Task: estimate the DFT-PBE result for Fe6GaSb [No. 187] (spins ferromagnetic).
Answer: volume 13.1 Å³ per atom

Task: estimate the rVV10 result for S6SeSn2TeW2 [No. 156].
Answer: volume 22.7 Å³ per atom

Q: What does EAM (force field) give for Au5Cu3 [No. 139] (-2.4% uniaxial strain along [110])?
A: The volume is 14.6 Å³ per atom.

Task: estimate the PET-OMat-S (machine-learned potential) result for MnFeCoNi [Pmm2].
Answer: volume 10.7 Å³ per atom

Task: estimate the DFT-PBEsol result for silica (SiO2) [No. 182].
Answer: volume 15.0 Å³ per atom
Experimentally, SiO2 (P3221) has a volume of 12.55 Å³/atom (diffraction).

Q: What does DFT (LDA) give for Ge2Si3Sn [No. 44] (-0.8% uniaxial strain along [100])?
A: The volume is 22.2 Å³ per atom.

Task: estimate the SevenNet-l3i5 (machine-learned potential) result for LiAu2 [P-3m1].
Answer: volume 16.7 Å³ per atom

Q: What does PBE+D3(BJ) give for monoclinic indium monoselenide (at 1.5 GPa)?
A: The volume is 24.6 Å³ per atom.

Task: estimate the GFN1-xTB (tight binding) result for B7GaN4P4 [No. 25] (at 1 GPa).
Answer: volume 12.3 Å³ per atom

Task: estimate the DFT-r2SCAN result for ThCr2Si2-type As2BaRh2 (+1% uniaxial strain along [100]).
Answer: volume 21.5 Å³ per atom

Task: estimate the MACE-MPA-0 (machine-learned potential) result for GaInTe3 [No. 155].
Answer: volume 30.6 Å³ per atom

Q: What does SevenNet-l3i5 (machine-learned potential) give for Al4CoNiRh2 [No. 107]?
A: The volume is 12.9 Å³ per atom.

Task: estimate the DFT-r2SCAN result for BaO6SrZr2 [No. 123].
Answer: volume 14.6 Å³ per atom

Task: estimate the PBE+D3(BJ) result for SbSe4V [No. 187] (no spin).
Answer: volume 21.9 Å³ per atom

Task: estimate the PBE+U result for AgVF6 [P42nm].
Answer: volume 17.4 Å³ per atom

Q: What does PET-OMat-S (machine-learned potential) give for Ba3HfO9Ti2 [No. 123] (at 3 GPa)?
A: The volume is 13.5 Å³ per atom.

Q: What does DFT-PBE give for GeSi [No. 8]?
A: The volume is 22.1 Å³ per atom.

Q: What does GFN1-xTB (tight binding) give for Co4GeSi3 [No. 146] (-2.25% biaxial strain in the (0001) plane)?
A: The volume is 11.4 Å³ per atom.

Task: estimate the DFT-PBE result for CoNi3Pt4Si8 [No. 6] (+2.4% uniaxial strain along [001]).
Answer: volume 13.8 Å³ per atom

Task: estimate the DFT-PBE result for GeO4Si [No. 216] (remark: doubtful).
Answer: volume 19.6 Å³ per atom

Task: estimate the MACE-MPA-0 (machine-learned potential) result for NbTi [No. 141].
Answer: volume 17.6 Å³ per atom

Q: What does MACE-MPA-0+D3(BJ) (machine-learned potential) give for InGa3Te4 [P3m1]?
A: The volume is 30.6 Å³ per atom.

Task: estimate the SevenNet-l3i5 (machine-learned potential) result for zirconium nitride (ZrN) [No. 194] (-1% uniaxial strain along [0001]).
Answer: volume 12.2 Å³ per atom
Experiment gives unstrained ZrN (Fm-3m) a volume of 11.99 Å³/atom (diffraction).

Q: What does DFT-r2SCAN give for B2 TiAl [Pm-3m]?
A: The volume is 16.0 Å³ per atom.